Task: estimate the rev-vdW-DF2 result for tetragonal MgInAlTe4 [I-4, No. 82].
Answer: harmonic mean of the directional hole effective masses 0.273 m_e

Task: estimate the HSE06 result for monoclinic Na2CaSnSTe3 [Cm, No. 8].
Answer: ΔHf -0.9 eV per atom

Task: estimate the HSE06 result for cubic BaFeO3 [Pm-3m] (at 3 GPa).
Answer: calculated band gap 0.0 eV

Task: estimate the PBEsol+DMFT result for tetragonal FeAu3 [I4/mmm, No. 139].
Answer: maximum long-time d-shell magnetic moment in the paramagnetic phase 2.801 μB and max. d-shell μ_inst 2.882 μB

Task: estimate the GGA-PBEsol result for monoclinic Nb3W2Mo [P2/m, No. 10] (under uniaxial strain of +2.25% in the [001] direction) (remark: without LO-TO splitting).
Answer: maximum zone-center phonon frequency (no LO-TO splitting) 246 cm^-1

Q: What does SevenNet-0+D3(BJ) (machine-learned potential) give for BeCuGaSe3 [Cm] (remark: without LO-TO splitting)?
A: The maximum zone-center phonon frequency (no LO-TO splitting) is 521 cm^-1.

Q: What does GGA-PBEsol give for monoclinic CeZrPd2Sb2 [C2/m, No. 12] (under uniaxial strain of -3% in the [11-20] direction)?
A: The longest Pd bond length in the first coordination shell is 2.972 angstrom and the mean ε_trans is 1.239 %.

Q: What does PET-OMat-S+D3(BJ) (machine-learned potential) give for rhombohedral HfSn2S6 [R-3, No. 148] (remark: without LO-TO splitting)?
A: The maximum zone-center phonon frequency (no LO-TO splitting) is 326 cm^-1.

Q: What does r²SCAN give for rhombohedral YInCO [R-3m, No. 166]?
A: The calculated band gap is 0.8 eV.

Q: What does r²SCAN give for tetragonal MoCoNi2Al2 [I4/mmm, No. 139] (remark: doubtful)?
A: The Hill shear modulus is 95.66 GPa, the modulus of elasticity (Hill average) is 246.1 GPa, the highest Γ-point phonon frequency of the simulation cell is 394.6 cm^-1, the alloy formation enthalpy from the P4/mmm parent compounds MoNi3Al2 and MoCo3Al2 is -26.89 meV/atom, the Poisson's ratio (Voigt–Reuss–Hill average) is 0.286 and the longitudinal wave speed cL in a polycrystal is 6.554 km s⁻¹.

Task: estimate the HISS result for Cd6Se3Te2S [P31m].
Answer: calculated band gap 1.9 eV

Q: What does HSE06 give for cubic LuNi4Ge [F-43m, No. 216] (remark: without LO-TO splitting)?
A: The maximum zone-center phonon frequency (no LO-TO splitting) is 351 cm^-1.

Task: estimate the WC result for Hf2TiZr6Ag3 [Cmmm].
Answer: calculated band gap 0.0 eV

Q: What does r²SCAN give for tetragonal RuCuAl4 [P4/mcc, No. 124] (remark: doubtful)?
A: The bulk modulus B0 is 114 GPa.

Task: estimate the MACE-MPA-0 (machine-learned potential) result for cubic MnFePtGa [F-43m, No. 216] (cell parameters taken from MnFeNiGa).
Answer: lowest zone-center optical phonon frequency (negative if imaginary) 202.9 cm^-1

Task: estimate the r²SCAN+D3(BJ) result for tetragonal CHN (external pressure of 1.5 GPa).
Answer: lowest zone-center optical phonon frequency (negative if imaginary) 256.0 cm^-1

Q: What does LDA give for TaTi4Al5 [P4/mmm]?
A: The near-Fermi-level density of states (DOS, window half-width ≈ 0.2 eV) is 0.818 states/eV per atom.

Q: What does GGA-PBEsol give for tetragonal CdZn2STe2 [I-4m2, No. 119] (under uniaxial strain of -3% in the [001] direction)?
A: The volume is 26 Å³/atom.

Task: estimate the r²SCAN+D3(BJ)-ATM result for InSiTe2S [C2] (at 1 GPa).
Answer: volume 27 Å³/atom

Q: What does GGA-PBEsol give for rhombohedral Ni5AuSn6 [R-3, No. 148] (external pressure of 4 GPa)?
A: The lowest zone-center optical phonon frequency (negative if imaginary) is 69.99 cm^-1.

Q: What does PBEsol+DMFT give for orthorhombic Ru2PtAg [Pmmm, No. 47]?
A: The maximum long-time d-shell magnetic moment in the paramagnetic phase is 0.308 μB, the max. d-shell μ_inst is 1.624 μB and the quasiparticle mass renormalization is 1.289.

Task: estimate the HSE06 result for ThCr2Si2-type SrCo2Si2 (remark: without LO-TO splitting).
Answer: maximum zone-center phonon frequency (no LO-TO splitting) 407 cm^-1

Q: What does PET-OMat-S (machine-learned potential) give for tetragonal LuMo5 [P4/mmm, No. 123] (cell parameters taken from LaMo5)?
A: The lowest zone-center optical phonon frequency (negative if imaginary) is 60.46 cm^-1.

Q: What does PET-OMat-S (machine-learned potential) give for InGa2P2As [I-4m2] (+1.2% biaxial strain in the (001) plane)?
A: The strain energy per atom is 2.082 meV/atom and the half-trace of the in-plane stress tensor (compression negative) is 1.151 GPa.

Task: estimate the PET-OMat-S (machine-learned potential) result for hexagonal MnPd5 [P-62m, No. 189] (sheared by +2.25% between the [1-100] and [11-20] axes) (remark: not the ground state).
Answer: lowest zone-center optical phonon frequency (negative if imaginary) 94.96 cm^-1

Q: What does r²SCAN+D4 give for monoclinic InGaAlP2As [Cm, No. 8] (remark: doubtful: it includes the strain energy of another functional's geometry)?
A: The ΔHf is -0.5 eV per atom.

Q: What does GGA-PBEsol give for cubic Ru3Ga [Fm-3m, No. 225] (cell parameters taken from Fe3Ga)?
A: The near-Fermi-level density of states (DOS, window half-width ≈ 0.2 eV) is 1.048 states/eV per atom and the average vF is 2.347 10⁵ m/s.

Task: estimate the HSE06 result for NiGaP [F-43m] (on the lattice of NiAlP).
Answer: near-Fermi-level density of states (DOS, window half-width ≈ 0.2 eV) 0.196 states/eV per atom and largest local magnetic moment (spin contribution) 0.000 μB

Task: estimate the rVV10 result for Sn2TiTe6 [C2/m].
Answer: bulk modulus B0 35 GPa

Q: What does GGA-PBEsol give for rhombohedral Sr2PtNi3 [R-3m, No. 166] (remark: without LO-TO splitting)?
A: The maximum zone-center phonon frequency (no LO-TO splitting) is 205 cm^-1.

Q: What does optPBE-vdW give for hexagonal YAuP [P-6m2, No. 187]?
A: The ΔHf is -0.9 eV per atom.

Q: What does PET-MAD-S 1.6+D3(BJ) (machine-learned potential) give for thorianite (thorium(IV) oxide)?
A: The volume is 15 Å³/atom.
Experimentally, it has a volume of 14.63 Å³/atom (diffraction).